orthorhombic ordered In0.25Ga0.75N in Amm2, no. 38, -0.5% equibiaxial strain in (010) by PBE → a-axis length 3.285 angstrom, b 6.641 angstrom, c lattice constant 9.334 angstrom, D_calc 6.198 g/cc, mean nearest-neighbour (NN) spacing 1.987 angstrom, minimum distance from N to its nearest neighbors 1.938 angstrom
tetragonal Mo5Si3 in I4/mcm, no. 140, ε_biax = +4.5% in the (110) plane, all other strains zero by PET-OMat-S (machine-learned potential) → E_strained − E_unstrained 86.78 meV atom⁻¹, average in-plane normal stress (+ tensile, − compressive) 19.28 GPa
monoclinic ordered Sc0.4In0.4Al0.2N in C2/m, no. 12 by r2SCAN → conduction-band effective mass 0.55 m0
tetragonal InHF2 in P4/mmm, no. 123, ε_biax = +3% in the (001) plane, all other strains zero by GW (G0W0@PBE) → computed smallest direct gap 3.920 eV
C11b MoGe2, ε_biax = +1% in the (001) plane, all other strains zero by PBEsol (remark: without LO-TO splitting) → highest phonon wavenumber at q = 0 (without LO–TO splitting) 261 cm^-1
orthorhombic ordered Hf0.5Zr0.25Ti0.25S2 in Pmm2, no. 25, under 4.5 GPa pressure by PBE+U → computed smallest direct gap 0.649 eV
monoclinic ordered Ge0.5SiSn0.5C in Cm, no. 8, +0.5% strain applied along the [010] axis by PBEsol → volume per atom 15.1 Å³ per atom
rhombohedral Sn2Pb5Si in R3m, no. 160 by PET-OMAD-S (machine-learned potential) → VRH shear modulus G 11.76 GPa, modulus of elasticity (Hill average) 31.56 GPa, c11 49.79 GPa, c12 24.82 GPa, c13 23.05 GPa, c33 57.86 GPa
trigonal CaH12O6I2 in P321, no. 150, in the unit cell of CaH12O6Br2 by LAK → conduction-band effective mass 0.36 m0
tetragonal CaFCl in P4/nmm, no. 129, +0.75% equibiaxial strain in (001) by LDA → ε_s 9.7
BaGaSnH in P3m1 by PBE → volume per atom 24.6 Å³ per atom
orthorhombic Zr3GeO8 in Pmmm, no. 47 by rigid-ion Morse (force field) → volume per atom 12.0 Å³ per atom [experiment: Zr3GeO8 (I-42m): volume 10.91 Å³/atom (diffraction)]
orthorhombic Ag6AlBi in Pmm2, no. 25 by r2SCAN → density of states within about 0.2 eV of the Fermi energy 0.271 states/eV per atom
orthorhombic ordered WS1.5Te0.5 in Pmc21, no. 26, uniaxially strained by -3.6% along [100], zero transverse strain by PBE+D3(BJ) (remark: doubtful) → directionally averaged hole effective mass (harmonic mean) 1.217 m0
tetragonal MgO in P42/mnm, no. 136 by rSCAN → computed VBM–CBM gap 4.16 eV [experiment: MgO (magnesia, Fm-3m): band gap 7.8 eV]
monoclinic ordered Ge0.25Sn0.75S1.25Se0.75 in Pm, no. 6 by PBE0@PBE → computed VBM–CBM gap 1.77 eV
D022 TaAl3, -1% strain applied along the [001] axis by EAM (force field) → minimum optical phonon frequency ω_min at the Γ point (imaginary modes negative) 114.7 cm^-1
ordered In0.5Ga0.5Se, 2D form by r2SCAN (remark: doubtful) → IP 6.35 eV
orthorhombic W2In2BC in Amm2, no. 38 by LAK (remark: doubtful: it includes the strain energy of another functional's geometry) → formation energy from the elements 0.49 eV/atom
SrTl2 in P63/mmc by PBEsol → D_calc 9.009 g/cc, mean nearest-neighbour (NN) spacing 3.154 angstrom, a-axis length 5.102 angstrom, c lattice constant 8.118 angstrom, ⟨d⟩ from the Sr site to its 14 NNs 3.658 angstrom [experiment: a = 5.074, c = 8.217 Å (diffraction)]
rock-salt CdS by PBE → D_calc 5.753 g/cc, mean nearest-neighbour (NN) spacing 2.752 angstrom, a-axis length 5.505 angstrom, ⟨d⟩ from the Cd site to its 6 NNs 2.752 angstrom [experiment: a = 5.464 Å (powder); CdS (greenockite, P63mc): density 4.9 g/cm³ (298 K)]
orthorhombic Ge in Cmcm, no. 63 by PET-OMAD-S (machine-learned potential) → minimum optical phonon frequency ω_min at the Γ point (imaginary modes negative) 29.34 cm^-1
trigonal GeSiCSn in P3m1, no. 156, -0.8% strain applied along the [11-20] axis by PBE → volume per atom 18.9 Å³ per atom
tetragonal ordered CaSe0.25Te0.75 in P-4m2, no. 115 by PBEsol → formation energy from the elements -1.47 eV/atom